Calculations on SrMg2Pt (Cmcm) with PET-MAD-S 1.6 (machine-learned potential) yield a mean atomic volume of 25.0 Å3/atom.

Calculations on rubidium hexafluorogermanate (P-3m1, trigonal) with DFT (PBEsol) yield a mean atomic volume of 15.7 Å3/atom. In experiments on it, the volume is 15.61 Å³/atom (diffraction).

Calculations on TiRu6Si5 (Cmmm, orthorhombic) with PET-OMat-S (machine-learned potential) yield a mean atomic volume of 12.9 Å3/atom.

With PET-OMat-S (machine-learned potential), we obtain for ScPd6Ga2 (C2/m) a mean atomic volume of 15.7 Å3/atom.

Calculations on Ba3Ta2TiO9 (P-3m1, trigonal) with r2SCAN meta-GGA yield a mean atomic volume of 13.5 Å3/atom.

With PET-OMat-S (machine-learned potential), we obtain for Eu2Se3S (Imm2, orthorhombic) a mean atomic volume of 27.5 Å3/atom.

With HSE06+D3, we obtain for Hf5ZrS2Se10 (P1, triclinic) a mean atomic volume of 25.2 Å3/atom.

With PET-MAD-S 1.6 (machine-learned potential), we obtain for VCd3Ga3 (R-3m, rhombohedral) a mean atomic volume of 18.9 Å3/atom.

With MACE-MPA-0 (machine-learned potential), we obtain for CaCu2S2 (P-3m1, trigonal) a mean atomic volume of 17.6 Å3/atom.

Calculations on CoGa2Al6 (Immm, orthorhombic) with r2SCAN meta-GGA yield a mean atomic volume of 17.0 Å3/atom.

With r2SCAN meta-GGA, we obtain for Pb2GeSe3 (C2/m) a mean atomic volume of 27.1 Å3/atom.

Calculations on Ca5Mg4Y (P4/mmm, tetragonal) with DFT (PBEsol) yield a mean atomic volume of 31.3 Å3/atom.

With r2SCAN meta-GGA, we obtain for Ta5Rh4Pd (P4/mmm, tetragonal) a mean atomic volume of 15.7 Å3/atom.

With r2SCAN meta-GGA, we obtain for BaCaTiSe4 (P2_1/m, monoclinic) a mean atomic volume of 29.6 Å3/atom.

Calculations on SrCaZr2O6 (Pmn2_1, orthorhombic) with rigid-ion Morse (force field) yield a mean atomic volume of 13.5 Å3/atom.

Calculations on MnRuRh2Ga2 (Cm, monoclinic) with DFT (PBEsol) yield a mean atomic volume of 13.3 Å3/atom.

Calculations on ZnCd5Se3Te3 (Pm, monoclinic) with Stillinger-Weber (force field) yield a mean atomic volume of 29.8 Å3/atom.

With DFT (PBEsol), we obtain for Ta4RhSn (I422, tetragonal) a mean atomic volume of 17.9 Å3/atom.

With r2SCAN meta-GGA, we obtain for Pt4AuCu (P4/mmm, tetragonal) a mean atomic volume of 15.0 Å3/atom.

With DFT (PBEsol), we obtain for Ba4CuAu2 (C2/m, monoclinic) a mean atomic volume of 37.3 Å3/atom.

With DFT (PBEsol), we obtain for Ru3Ir (Pmmn, orthorhombic) a mean atomic volume of 13.5 Å3/atom.

Calculations on BaPt2Cu2Au (Cccm) with DFT (PBEsol) yield a mean atomic volume of 18.3 Å3/atom.

Calculations on Sc6Sb5Te (C2/m, monoclinic) with PET-MAD-S 1.6 (machine-learned potential) yield a mean atomic volume of 25.7 Å3/atom.

With r2SCAN meta-GGA, we obtain for Ag2Zn3Ga2 (C2/m, monoclinic) a mean atomic volume of 16.1 Å3/atom.

With DFT (PBEsol), we obtain for ZnCdTaN3 (C2/m, monoclinic) a mean atomic volume of 11.5 Å3/atom.

With DFT (PBEsol), we obtain for Tl3ClBr2 (Immm, orthorhombic) a mean atomic volume of 34.1 Å3/atom.

Calculations on AgAuSn2Sb2 (Pca2_1, orthorhombic) with PET-MAD-S 1.6 (machine-learned potential) yield a mean atomic volume of 25.7 Å3/atom.

Calculations on RhSbS3 (P21/m) with r2SCAN+D3(BJ)+SOC yield a mean atomic volume of 20.5 Å3/atom.

Calculations on VGa2Al8 (P-1, triclinic) with PET-OMAD-S (machine-learned potential) yield a mean atomic volume of 15.7 Å3/atom.

Calculations on Sr4CaCdAl14 (I-42m) with DFT (PBEsol) yield a mean atomic volume of 23.1 Å3/atom.

With MACE-MPA-0 (machine-learned potential), we obtain for GaSn2Sb (I-42d, tetragonal) a mean atomic volume of 32.7 Å3/atom.

With MACE-MPA-0 (machine-learned potential), we obtain for In4BiSb3S8 (R-3m, rhombohedral) a mean atomic volume of 25.6 Å3/atom.